Calculated properties

Calculations on AgRb₃Cs₂O₂Te (No. 25) with DFT (r2SCAN) yield a volume per atom of 36 Å³/atom.

With r2SCAN+D3(BJ), we obtain for AsPO₂F₆ (No. 2) (at 8 GPa) a volume per atom of 10 Å³/atom.

With PET-MAD-S 1.6 (machine-learned potential), we obtain for Hf₃MgC (No. 221) a volume per atom of 19 Å³/atom.

Calculations on KLu2NbO6 (R3) with OFR2 yield a volume per atom of 14 Å³/atom.

Calculations on Zn₂BeMnO₄ (No. 121) (ε_[110] = -2.4%, uniaxial) with CAM-B3LYP yield a volume per atom of 11 Å³/atom.

With optB88-vdW, we obtain for InZnCa₄ (No. 123) a volume per atom of 31 Å³/atom.

Calculations on VTa2Mo (P4/mmm) with PET-MAD-S 1.6 (machine-learned potential) yield a volume per atom of 16 Å³/atom.

With OFR2, we obtain for NbAs (No. 160) a volume per atom of 18 Å³/atom. In experiments on NbAs (I41md), the volume is 17.39 Å³/atom (diffraction).